Simulation summary

Formula & Symmetry & Case & Method & Remark & Result & observed \\
\hline
KBaHgAs (potassium barium mercury arsenide) & #216 & - & r2SCAN meta-GGA & - & calculated band gap E$_g$ 0.96 eV & - \\
PtTe (platinum telluride) & #63 & - & HISS+SOC & - & calculated band gap E$_g$ 0.00 eV & PtTe (orthorhombic): band gap 0 eV (a metal, no gap) \\
CsTaN2 & I-42d & - & r2SCAN meta-GGA & without LO-TO splitting & ω$_{max}$(Γ) 1101 1/cm & - \\
Ba$_2$LuPO$_6$ & #225 & - & DFT (PBEsol) & - & calculated band gap E$_g$ 4.54 eV & - \\
BaSr4N2S2 & C2/m & - & DFT (PBEsol) & - & volume 25.3 Å^3/atom & - \\
tetragonal silicon disulfide & - & biaxially strained by -1.6% in the (110) plane & DFT-LDA & - & calculated band gap E$_g$ 2.29 eV & - \\
wurtzite gallium(III) nitride & #186 & biaxially strained by +3% in the (10$\bar{1}$0) plane & Tersoff (force field) & - & volume 11.8 Å^3/atom & unstrained GaN (P63mc): volume 11.52 Å³/atom (diffraction) \\
nickel germanide & #194 & - & DFT-LDA & - & minimum optical phonon frequency ω$_{min}$ at the Γ point (imaginary modes negative) 177.4 1/cm & - \\